According to GGA-PBEsol, HfTiO4 (Pmmm) (sheared by +4.5% between the [001] and [100] axes) has an E_strain of 7.357 meV per atom and a shear stress τ of 4.588 GPa. Experiment gives unstrained TiAs (β, NiAs type, P63/mmc) a = 3.64, c = 6.15 Å. According to r²SCAN, NiAs-type TiAs (P63/mmc) (+1.6% biaxial strain in the (0001) plane) has a lattice constant a of 3.729 Å, a cell parameter along the c axis of 5.953 Å, a density ρ of 5.688 g/cm³, an average nearest-neighbor distance ⟨dNN⟩ of 2.617 Å, a shortest center-to-vertex distance in the Ti coordination polyhedron of 2.617 Å and a longest Ti bond length in the first coordination shell of 2.617 Å. At the GGA-PBEsol level, KBaF3 (Pm-3m) (remark: without LO-TO splitting) shows a top zone-centre optical mode of 472 1/cm. At the GGA-PBE level, Sc2YAl3O9 (Cmmm) shows a formation energy of -2.98 eV per atom. As measured, BN (hexagonal (h-BN), P63/mmc) has a smallest direct gap of 6.4 eV (film, 300 K, photocurrent spectroscopy). According to GW (G0W0@PBE), wurtzite BN (+1.5% biaxial strain parallel to (10-10), zero out-of-plane strain) has a computed Eg^dir of 10.03 eV. At the DFT-LDA level, Sr2ZrHfO6 (P4/mcc) (remark: doubtful: it includes the strain energy of another functional's geometry) shows a formation energy of -3.90 eV per atom. According to PET-OMat-S (machine-learned potential), SrRuO3 (Imma) (+1.5% biaxial strain in the (001) plane) has an E_strain of 4.424 meV per atom and an average in-plane stress (σxx + σyy)/2 (tensile > 0) of 3.662 GPa. At the GGA-PBEsol level, CoNiGeSi (P4mm) (with the lattice vectors of PtNiGeSi) shows a computed energy gap of 0.00 eV. At the PBE+D3(BJ) level, a two-dimensional (2D) nanosheet of Sb4Se3Te3 (under an in-plane biaxial strain of +3%) shows a hole effective mass (harmonic mean over directions) of 0.990 m_0, an E_strain of 13.78 meV per atom and an avg. in-plane σ2D (tension > 0) of 2.339 N/m. At the PET-OMat-S (machine-learned potential) level, ScAlBN3 (P3m1) shows a mean atomic volume of 10.4 Å³ per atom. At the DFT-LDA level, TiMoGe2 (P-6m2) (+2.4% biaxial strain parallel to (0001), zero out-of-plane strain) shows a density of states within about 0.2 eV of the Fermi energy of 0.639 states/eV per atom, a mean Fermi velocity ⟨vF⟩ of 3.439 10⁵ m/s, an E_strain of 16.08 meV per atom and an average in-plane stress (σxx + σyy)/2 (tensile > 0) of 6.931 GPa. According to GGA-PBE, Hf4ZrC5 (R-3m) (-2% biaxial strain in the (0001) plane) has a density of states within about 0.2 eV of the Fermi energy of 0.142 states/eV per atom, an E_strain of 17.29 meV per atom and an average in-plane stress (σxx + σyy)/2 (tensile > 0) of -11.14 GPa. In the lab, unstrained FeTe (P4/nmm) shows an ordered moment of 2.3 μB (for Fe, approximate). According to GGA-PBEsol, hexagonal FeTe (P63/mmc) (+0.5% uniaxial strain parallel to [0001]) has a density of states within about 0.2 eV of the Fermi energy of 0.844 states/eV per atom, a mean Fermi velocity ⟨vF⟩ of 3.464 10⁵ m/s, a spin polarisation of the electronic states near the Fermi level of -9.46 %, a maximum local spin moment of 1.501 Bohr magnetons, an E_strain of 0.261 meV per atom and a σ (uniaxial, tension positive) of 0.896 GPa. According to r²SCAN, GaAl3N4 (P-4m2) has a lattice constant a of 3.115 Å, a cell parameter along the c axis of 8.787 Å, a density ρ of 4.025 g/cm³, an average nearest-neighbor distance ⟨dNN⟩ of 1.898 Å, a shortest center-to-vertex distance in the Al coordination polyhedron of 1.888 Å and a longest Al bond length in the first coordination shell of 1.896 Å. At the PET-MAD-S 1.6 (machine-learned potential) level, a two-dimensional (2D) nanosheet of SnGeO4 (uniaxial strain εxx = +1.6%, x ∥ shortest lattice vector) (remark: without LO-TO splitting) shows a top zone-centre optical mode of 627 1/cm. According to PBE+D3(BJ), InGaAl4P6 (P3m1) has a computed Eg^dir of 1.522 eV. According to PET-OMat-S (machine-learned potential), NbTa2C3 (P-62m) (at 10 GPa) has a mean atomic volume of 11.3 Å³ per atom. According to RPBE, MgTa2O6 (P42/mnm) (+3.6% uniaxial strain along [001]) has a hole effective mass (harmonic mean over directions) of 1.809 m_0. According to r²SCAN, a two-dimensional (2D) nanosheet of Mo2S3Se (uniaxial strain εxx = +0.75%, x ∥ shortest lattice vector) has an in-plane transverse strain of -0.189 %. According to GFN1-xTB (tight binding), Ti3SnO4 (Imm2) (remark: doubtful: it relaxed to a cell whose proportions differ from the given one's by over 8%) has a density of states within about 0.2 eV of the Fermi energy of 1.271 states/eV per atom. At the MACE-MPA-0+D3(BJ) (machine-learned potential) level, WMoS4 (P-6m2) (under biaxial strain of -2.4% in the (0001) plane) shows an E_strain of 24.12 meV per atom and an average in-plane stress (σxx + σyy)/2 (tensile > 0) of -9.582 GPa. At the GGA-PBEsol level, Bi2O2Se (I4/mmm) (under biaxial strain of -0.8% in the (110) plane) shows a lattice strain perpendicular to the (110) planes of 0.478 %. At the GGA-PBEsol level, In3Sn2 (Fmmm) (under biaxial strain of +0.8% in the (001) plane) shows a mean atomic volume of 26.1 Å³ per atom. According to GGA-PBE, a sheet of HfSeTe (+1.2% biaxial strain in its plane) has an E_vac − E_CBM of 4.72 eV.